Calculated properties

Calculations on AuI7Pb2 (space group P-1) with r²SCAN+rVV10 yield a theoretical E_gap of 0.98 eV.
Calculations on BrEuO (space group P4/nmm) with DFT (PBE) yield a ΔHf of -2.44 eV per atom.
Calculations on Rb2ScF5 (space group P4/mmm) with DFT (r2SCAN) yield a net magnetic moment μ of 0.00 μ_B/atom.
Calculations on F6NiPb (space group R-3) with DFT (r2SCAN) yield a volume of 13.3 Å³/atom. Experiment gives it a volume of 13.71 Å³/atom (diffraction).